Computed values

rhombohedral KYO2 (R-3m) | PBE0@PBE | calculated band gap Eg 6.6 eV
tetragonal GaAl2PAs2 (I-4m2) | HSE06@PBE | calculated band gap Eg 2.1 eV
rock-salt AgCl (Fm-3m) | PBE0@PBE | calculated band gap Eg 3.1 eV [observed: band gap = 3.2 eV (indirect)]
hexagonal ReB2 (P63/mmc) | vdW-DF-C09 | calculated band gap Eg 0.0 eV
cubic Li3Bi (Fm-3m) | DFT (PBEsol) | calculated band gap Eg 0.4 eV [observed: band gap = 0.7 eV (thermal gap)]
rhombohedral MgSnO3 (R-3), fixed MgTiO3 cell | DFT (PBE) | calculated band gap Eg 3.3 eV [observed: MgSnO3 (phase not stated): optical gap = 3.38 eV (film, direct allowed, spray-deposited from 1:1 Mg:Sn solution, annealed at 500 C, Tauc plot)]
tetragonal ordered Sn0.5Ge0.25Si0.25 (P-4m2), biaxially strained by +1.2% in the (001) plane | B3PW91 | calculated band gap Eg 0.2 eV
zinc-blende CdS (F-43m) | PBE0 | calculated band gap Eg 2.7 eV [observed: band gap = 2.4 eV (sphalerite)]
rock-salt PbTe, biaxially strained by +0.5% in the (001) plane | PBEsol0 | calculated band gap Eg 1.5 eV [observed: unstrained PbTe (rock salt, Fm-3m): band gap = 0.19 eV (4 K, earlier experiment)]
cubic W3Cu (Pm-3m) | revPBE | calculated band gap Eg 0.0 eV
Pb3CdSe4 (R-3m) | DFT (PBEsol) | calculated band gap Eg 0.3 eV
rock-salt KCl (Fm-3m) | GW (G₀W₀@PBEsol) | calculated band gap Eg 8.1 eV [observed: band gap = 8.7 eV (single crystal, direct)]
Cs2AgSbCl6 double perovskite | optB88-vdW | calculated band gap Eg 1.3 eV
B2 MgTl (Pm-3m) | DFT (r2SCAN) | calculated band gap Eg 0.0 eV [observed: band gap = 0 eV (a metal, no gap)]
trigonal MgBe2N2 (P-3m1), under an applied pressure of 3 GPa | AM05 | calculated band gap Eg 4.0 eV
t-ZrO2, uniaxial strain ∥ [110]: +3% | DFT-LDA | calculated band gap Eg 3.6 eV [observed: unstrained ZrO2 (tetragonal, P42/nmc): band gap = 5.8 eV]
NaCl-type TlI | PBE0 | calculated band gap Eg 3.0 eV [observed: TlI (Cmcm): band gap = 2.8 eV]
matlockite-type BaFCl (P4/nmm) | HSE06@PBE | calculated band gap Eg 6.8 eV
NaI (Fm-3m) | GW (G₀W₀@PBE) | calculated band gap Eg 5.6 eV [observed: band gap = 5.86 eV]
cubic Mo3Si (Pm-3n), fixed V3Si cell | DFT-LDA | calculated band gap Eg 0.0 eV [observed: unstrained Mo3Si (Pm-3n): band gap = 0 eV (a metal, no gap)]
rhombohedral MgGeN2 (R-3m), uniaxial strain ∥ [0001]: +1.6% | DFT (PBE) | calculated band gap Eg 2.1 eV [observed: MgGeN2 (Pna21): band gap = 4.28 eV (film, optical transmittance)]
rutile MgF2 (P42/mnm) | DFT (PBEsol) | calculated band gap Eg 6.9 eV [observed: optical gap = 11.8 eV (single crystal, approximate one-photon absorption edge)]
half-Heusler ScNiSb, uniaxial strain ∥ [001]: -1.2% | WC | calculated band gap Eg 0.2 eV [observed: unstrained ScNiSb (F-43m): band gap = 0.38 eV (Arrhenius fit of resistivity)]
delafossite CuAlO2 (R-3m) | RPBE | calculated band gap Eg 2.0 eV